Substitutional lithium on the palladium site (site 3 of 3) in Ni2Pd4Ge3 (Amm2) (12.5% Li) was studied in r²SCAN, where its length of lattice vector a equals 3.423 Å, its b lattice parameter equals 11.09 Å, its c-axis lattice parameter equals 6.544 Å, its average nearest-neighbor distance at the 4-coordinate dopant site equals 2.556 Å and its lattice volume change on a per-atom basis equals -1.302 %. Within PBE, a two-dimensional structure of ordered W0.5Mo0.5Se2 is found to have an IP of 5.18 eV. Within r²SCAN, GeSi5 (C2/m) is found to have an incompressibility of 93 GPa. A neutral oxygen-site vacancy (site 2 of 2) in Ti2ZrHfO8 (I-4) (24-atom cell, from the pure elements) was studied in SevenNet-0 (machine-learned potential), where its formation energy E_f equals 5.83 eV. Within PBE, a neutral beryllium-site vacancy (site 3 of 3) in Be3MgO4 (Cm) (32-atom cell) is found to have an average outward movement of the atoms coordinating the defect site of 0.206 Å and a largest displacement of a host atom of 0.322 Å. Within PBE+D3(BJ), Hf3Se5Te (Cm) is found to have a mean spacing of neighbouring layers of 6.206 Å. Within PBE, the (010) surface of orthorhombic TiNiSi (Pnma) (3.7 Å film) is found to have a surface energy of 2.22 J/m². Within PBEsol, the Sc2YN3(010) surface (Immm) (6.9 Å film) is found to have an E_vac − E_CBM of 3.28 eV. Within PBEsol, AlGa3P2As2 (Cm) is found to have a density of 4.338 g/cm^3, a nearest-neighbor distance averaged over all atoms of 2.382 Å and an average distance d_avg from Al to the 4 nearest atoms of 2.406 Å. Within PBE+D3(BJ), a neutral native hydrogen interstitial in Mg3H4Se5 (P-3m1) (36-atom cell, from the pure elements) is found to have a formation energy E_f of 1.11 eV. Within PET-MAD-S 1.6 (machine-learned potential), As substituting for Ge (site 2 of 5) in SiGe7 (Amm2) (1 in 28) is found to have a substitutional energy of 0.42 eV. Within PBEsol, Al2CTe (R3m) is found to have an atomic volume of 19.0 Å3/atom. Within rigid-ion Morse (force field), the ordered Sn0.5Ge0.5O2(110) surface (I41md) (4.6 Å film) is found to have a surface energy of 1.96 J/m². Within PBE, the GaInO3(0001) surface (R-3) (14.3 Å film) is found to have a nearest-neighbor distance averaged over all atoms of 2.008 Å, a separation of the film's two opposite outermost atomic planes of 12.22 Å and a minimum atomic pair distance r_min of 1.941 Å. Within r²SCAN, substitutional bismuth on the tin site in PbSn3Co4Nb4 (P-43m) (1 in 6) (remark: doubtful: the moment doesn't fit the electron count, so bands are partly filled on this k-mesh) is found to have a net magnetic moment of the simulation cell (spin only) of 0.654 μB and a maximum local spin moment of 0.100 μB. Ga2Te2ClI (P2/m) was studied in PET-MAD-S 1.6+D3(BJ) (machine-learned potential), where its atomic volume equals 31.9 Å3/atom. The (10-10) surface of wurtzite InP (P63mc) (14.6 Å film) was studied in SCAN, where its computed Eg equals 1.13 eV. Experiment gives InP (P63mc) a band gap of 1.42 eV (nanostructure, 300 K, photoluminescence). Within PBE+D3(BJ), a sheet of Bi2Pd (I4/mmm) (4 layers) is found to have a cleavage energy of 1.06 J/m². Within HSE06@PBE, a neutral O vacancy (site 2 of 2) in β-K2CO3 (C2/c) (36-atom cell) is found to have a computed max. energy gap near EF of 4.098 eV and a computed gap between the highest occupied and lowest unoccupied levels of 4.098 eV. A neutral tungsten-site vacancy in WSiC2 (P3m1) (36-atom cell, from the pure elements) was studied in LDA (remark: doubtful: it includes the strain energy of another functional's geometry), where its formation energy E_f equals 3.33 eV. Within PBEsol, a substitutional platinum impurity in palladium (1 in 27) is found to have a substitutional energy of -0.12 eV. Within PET-OMat-S (machine-learned potential), Pt3Ti3Ge2Si (P3m1) (remark: without LO-TO splitting) is found to have a top zone-centre optical mode of 322 cm⁻¹. Within rev-vdW-DF2, MoNb2WTa2C3N3 (Cm) is found to have an atomic volume of 10.5 Å3/atom. Within LDA, the SnPbSSe(11-20) surface (R3m) (6.4 Å film) is found to have an E_vac − E_CBM of 4.35 eV. Substitutional phosphorus on the carbon site (site 1 of 2) in 4H-carborundum (under -1.6% of biaxial strain in the (0001) plane, 1 in 16) was studied in LDA (remark: doubtful: it includes the strain energy of another functional's geometry), where its substitutional energy equals 3.24 eV. Within PBEsol, Li2TaNbO6 (R3) is found to have a computed Eg of 3.49 eV. Within PBE, a neutral Sb-on-Al antisite in InAlAsSb (Pmm2) (32-atom cell) is found to have an average outward movement of the atoms coordinating the defect site of 0.230 Å and a largest displacement of a host atom of 0.366 Å. the Ga8ScBa(010) surface (C2/m) (6.9 Å film) was studied in rev-vdW-DF2 (remark: doubtful), where its D(E) averaged from about 0.2 eV below to about 0.2 eV above EF equals 0.440 states/eV per atom. Substitutional tin on the gallium site in ordered In0.5Ga0.5S (R3m) (1 in 7) was studied in PBE+D3(BJ), where its computed max. energy gap near EF equals 0.433 eV and its computed gap between the highest occupied and lowest unoccupied levels equals 0.000 eV. Within PBEsol, the chromium(III) tantalate(100) surface (Pmn21) (9.1 Å film) is found to have a surface energy of 1.27 J/m². Within PET-OMat-S (machine-learned potential), a neutral carbon-site vacancy (site 5 of 6) in ordered Sn0.5Si0.5C (P3m1) (36-atom cell, from the pure elements) is found to have a formation energy E_f of 2.20 eV. the TaTiGe2(010) surface (Amm2) (9.1 Å film) was studied in PBE, where its nearest-neighbor distance averaged over all atoms equals 2.663 Å, its separation of the film's two opposite outermost atomic planes equals 7.438 Å and its minimum atomic pair distance r_min equals 2.612 Å.